1. NbNi₉Sn₂ in P4/mmm, S at an interstitial site (Sᵢ): r2SCAN binding energy of a single interstitial S atom -0.99 eV, ΔV on adding one S atom 18.0 Å³, S-induced change in net cell magnetic moment (one atom added) 0.00 Bohr magnetons
2. InAl₂P₃ in Cc: r2SCAN+rVV10 modulus of rigidity 45 GPa, modulus of elasticity in tension 114 GPa
3. AgZn₂GaSe₄ in I4̄2m: r2SCAN+rVV10 D_calc 5.52 g cm⁻³, ΔE vs. competing phases 9 meV/atom, atomization energy per atom 3.20 eV atom⁻¹
4. FeTeSe in P2₁3: HSE06 theoretical VBM–CBM gap 0.29 eV
5. Ag₂HgSiSe₄ in Pmn2₁: r2SCAN mean atomic volume 25.8 A^3/atom
6. powellite (calcium molybdate): HSE06 theoretical min. direct gap 5.07 eV, theoretical SOC-corrected band gap 5.06 eV, D_calc 4.22 g cm⁻³, ΔE vs. competing phases -148 meV/atom; vs observed: band gap = 3.87 eV (powder, optical band gap), band gap = 4.5 eV (tetragonal scheelite, single crystal, optical absorption), density = 4.34 g/cm³ (powellite, average specific gravity of natural samples)
7. Sc3ZrO in Cm: PBEsol B0 91 GPa
8. Sr₂Pd₃Sb₃ in Immm, (0 0 1) face: the study of adsorption in HSE06 (starting from r2SCAN's structures) ΔE_ads(CO) at the HSE06 level -0.37 eV
9. CoIn24As7Te24 in P1: r2SCAN+rVV10 (remark: the magnetic order is undecided) maximum local moment m_max 1.89 Bohr magnetons, μ_0M_s 0.01 T, magnetic energy difference ΔE = E_other − EFM (lowest-energy other order) 0.0 meV per magnetic atom
10. MnFeSn₄ in I422: r2SCAN theoretical VBM–CBM gap 0.00 eV
11. Li₃WO₄ in P2/c: r2SCAN (remark: the magnetic order is undecided) total magnetic moment per atom 0.00 μB/atom
12. Rh₂ZnGe in Fm3̄m: r2SCAN D_calc 10.60 g cm⁻³, ΔE vs. competing phases 49 meV/atom, atomization energy per atom 4.58 eV atom⁻¹, N(EF) 0.35 per eV per atom